Simulation summary

compound  space group  theory  remark  result  observed
ZrSiC2  Cm  DFT (PBEsol)  -  calculated density 4.526 g/cm^3; average nearest-neighbor distance 1.975 Å; length of lattice vector a 5.724 Å; b-axis lattice constant 3.305 Å; unit cell dimension c 22.33 Å; β angle of the conventional unit cell 95.04 °  -
LiAlC  P6_3/mmc  DFT (PBE)  -  calculated density 2.103 g/cm^3; average nearest-neighbor distance 2.196 Å; length of lattice vector a 3.389 Å; unit cell dimension c 7.293 Å; average of the 3 shortest interatomic distances from the Al site 1.956 Å  -
CrCoO3  R3c  DFT (PBE)  not the ground state  calculated density 5.706 g/cm^3; average nearest-neighbor distance 1.930 Å; length of lattice vector a 4.885 Å; unit cell dimension c 13.43 Å; average of the 6 shortest interatomic distances from the Co site 1.957 Å  -
sulvanite Cu3NbS4  -  r2SCAN meta-GGA  -  calculated density 4.146 g/cm^3; average nearest-neighbor distance 2.326 Å; length of lattice vector a 5.484 Å; average of the 4 shortest interatomic distances from the Nb site 2.309 Å  a = 5.501 Å (powder XRD)
CrMn3O6  R3  DFT (PBE)  -  calculated density 5.175 g/cm^3; average nearest-neighbor distance 1.955 Å; length of lattice vector a 5.041 Å; unit cell dimension c 13.68 Å; mean first-shell distance at the Mn site 2.000 Å  -
ZnTlInO4  R3m  DFT (PBE)  -  calculated density 7.504 g/cm^3; average nearest-neighbor distance 2.104 Å; length of lattice vector a 3.583 Å; unit cell dimension c 26.79 Å; average of the 5 shortest interatomic distances from the In site 2.115 Å  -
Ba2SrNb3O9  P4/mmm  DFT (PBE)  -  calculated density 6.303 g/cm^3; average nearest-neighbor distance 2.212 Å; length of lattice vector a 4.103 Å; unit cell dimension c 12.29 Å; average of the 5 shortest interatomic distances from the Nb site 2.048 Å  -
ordered Hf0.25Zr0.75Si  Pm  DFT (PBEsol)  -  calculated density 6.832 g/cm^3; average nearest-neighbor distance 2.583 Å; length of lattice vector a 5.262 Å; b-axis lattice constant 3.769 Å; unit cell dimension c 6.918 Å; β angle of the conventional unit cell 90.11 °  -
cubic GeTe  -  DFT (PBEsol)  -  calculated density 6.449 g/cm^3; average nearest-neighbor distance 2.954 Å; length of lattice vector a 5.908 Å; average of the 6 shortest interatomic distances from the Te site 2.954 Å  density 6.16 g/cm³ (cubic, 298 K), a = 5.996 Å (rock salt)
LiIn  Pm-3m  r2SCAN meta-GGA  -  calculated density 5.307 g/cm^3; average nearest-neighbor distance 2.914 Å; length of lattice vector a 3.365 Å; min. NN distance for In 2.914 Å  LiIn (Fd-3m): density 5.158 g/cm³ (single crystal, 293 K)
WO3  P4/nmm  r2SCAN meta-GGA  -  calculated density 6.869 g/cm^3; average nearest-neighbor distance 1.829 Å; length of lattice vector a 5.327 Å; unit cell dimension c 3.950 Å; min. NN distance for W 1.757 Å  a = 5.25, c = 3.915 Å (tetragonal, above 700 °C); WO3 (P21/c): density 7.16 g/cm³ (crystalline, approximate)
Sc2Sb2SeTe5  R3m  PBE+D3(BJ)  -  calculated density 6.054 g/cm^3; average nearest-neighbor distance 2.891 Å; length of lattice vector a 4.109 Å; unit cell dimension c 59.12 Å; average of the 6 shortest interatomic distances from the Sc site 2.876 Å  -